First-principles data

compound & space group & system & method & remark & result & observed \\
\hline
Y2ScIn3Se6 & C2/m & - & r2SCAN & doubtful & average electron effective mass 0.82 mₑ & - \\
HgO & R3m & - & CAM-B3LYP & - & calculated bandgap energy 1.85 eV & HgO (Pnma): band gap = 2.2 eV (at an unstated temperature) \\
ZnCdAl2Br8 & P1 & - & rVV10 & doubtful & hole effective mass mh* harmonically averaged over directions 1.935 mₑ & - \\
Ge4S2Se5Te & P3m1 & - & HSE06+D3(BJ) & - & N(E) within ~0.4 eV of EF 0.193 states/eV per atom & - \\
CaPd2AsP3 & Imm2 & -1.2% (001) biaxial strain & r2SCAN & - & lowest zone-center optical phonon frequency (negative if imaginary) 47.86 cm⁻¹ & - \\
BaCaAsBr & R-3m & - & r2SCAN & - & V/N 35.0 Å³ per atom & - \\
PtCu2In & I-4m2 & - & HSEsol+SOC & - & N(E) within ~0.2 eV of EF 0.263 states/eV per atom; avg. Fermi velocity vF 10.02 10⁵ m/s & - \\
Ti3MoIr2 & Cmmm & - & r²SCAN+rVV10+SOC & - & V/N 14.8 Å³ per atom & - \\
B1 InN & - & [110]–[001] shear strain: +4.5% & MACE-MPA-0 (machine-learned potential) & - & lowest zone-center optical phonon frequency (negative if imaginary) 210.5 cm⁻¹ & - \\
Cd3Hg2Zn2Te7 & R3m & - & PET-OMat-S (machine-learned potential) & - & K0 36 GPa & - \\
TaNbCo4Al6 & I4/mmm & at the lattice parameters of TaNbRh4Al6 & PBEsol & - & calculated bandgap energy 0.00 eV & - \\
SiC & P3m1 & - & HSEsol & - & calculated bandgap energy 2.58 eV & SiC (4H, P63mc): band gap = 3.23 eV (300 K) \\
TaN & Cmcm & - & r2SCAN & - & V/N 10.7 Å³ per atom & TaN (P6/mmm): volume = 11.31 Å³/atom (diffraction) \\
V2CGe & P63/mmc & at 3 GPa & r2SCAN & - & V/N 11.6 Å³ per atom & - \\
Rh3Al & P4/mbm & at the lattice parameters of Pd3Al & PBEsol & - & intrinsic resistivity at 300 K 23.2 μΩ·cm & - \\
Al2Te3 & Cc & at a pressure of 2 GPa & HSE06 & - & calculated smallest direct gap 2.151 eV & Al2Te3 (hexagonal, P63mc) at ambient pressure: band gap = 2.2 eV \\
lonsdaleite Si & - & -1% (11-20) biaxial strain & QSGW & - & calculated smallest direct gap 1.714 eV & unstrained Si (diamond, Fd-3m): smallest direct gap = 3.4 eV (approximate) \\
MnFeNi & Imm2 & - & PBEsol & doubtful; without LO-TO splitting & highest phonon wavenumber at q = 0 (without LO–TO splitting) 284 cm⁻¹ & - \\
Nb2VRh & P4/mmm & - & PBEsol & - & V/N 15.4 Å³ per atom & - \\
BaPd2Al3 & P6/mmm & at the lattice parameters of BaCu2Al3 & BLYP & - & N(E) within ~0.2 eV of EF 0.685 states/eV per atom & - \\
RbLiGa2S4 & I-4 & - & DD-RSH-CAM & - & calculated smallest direct gap 4.335 eV & - \\
In2Si2O7 & Fd-3m & - & r2SCAN & without LO-TO splitting & highest phonon wavenumber at q = 0 (without LO–TO splitting) 844 cm⁻¹ & In2Si2O7 (C2/m): highest zone-centre phonon = 1175 cm⁻¹ (infrared spectroscopy) \\
InB4PSbAs3 & P1 & - & HSE06 & doubtful: it includes the strain energy of another functional's geometry & InB4PSb4–InB4PAs4 mixing energy (I-4 endmembers as reference) 20.62 meV/atom & - \\
YTiPt & P4/nmm & on the lattice of YScPt & r2SCAN & - & ρλ along the c-axis 17.70 10⁻¹⁶ Ω m² & - \\